Simulation summary

HfWO4 (P4/mmm), under biaxial strain of +3% in the (110) plane, other dimensions fixed by DFT-PBE → calculated Eg 0.00 eV
TiPtCuAl3 (Amm2), at 6 GPa by DFT-r2SCAN → density of states N(E) averaged over approximately EF ± 0.2 eV 0.412 states/eV per atom
cubic SrSnO3, at 7.5 GPa by rigid-ion Morse (force field) → V/N 12.9 Å³ per atom; vs lab value: SrSnO3 (Pnma) at ambient pressure: volume 13.13 Å³/atom (diffraction)
MnO (I-4m2), biaxially strained by +0.75% in the (001) plane by DFT (LDA) → strain component in the direction normal to (001) -1.198 %
diamond cubic Sn, +0.8% [001] uniaxial strain by GFN1-xTB (tight binding) → strain energy Es 0.246 meV atom⁻¹, uniaxial stress (+ tensile, − compressive) 0.272 GPa
FeNi (Pm-3m), keeping the FePd lattice by AM05 → magnetic moment per atom 1.86 μB/atom; vs lab value: unstrained FeNi (alloy, Fm-3m): saturation moment per atom 1.64 μB (magnetic induction)
Cu3Au-type TiZn3 by SevenNet-0 (machine-learned potential) → bulk modulus K 105 GPa
wurtzite InP by DFT (LDA) → V/N 24.9 Å³ per atom; vs lab value: InP (F-43m): volume 25.27 Å³/atom (diffraction)